compound	symmetry	system	functional	remark	highest phonon wavenumber at q = 0 (without LO–TO splitting) [cm^-1]	observed
CaCuO2	P4/mmm	+1.5% uniaxial strain along [110], other dimensions held	DFT-r2SCAN	without LO-TO splitting	576	CaCuO2 (infinite-layer, P4/mmm): highest zone-centre phonon = 573 cm⁻¹ (film, 300 K, infrared reflectivity)
Ni3PdCd8	Pm-3m	lattice fixed to that of Ni3PdIn8	DFT-PBEsol	without LO-TO splitting	182	-
YCo4Ga	F-43m	-1% [001] uniaxial strain	DFT-HSE06	without LO-TO splitting	307	-
ZrSn2S3Se3	P3m1	-0.75% uniaxial strain along [11-20]	HSE06+D3(BJ)	without LO-TO splitting	351	-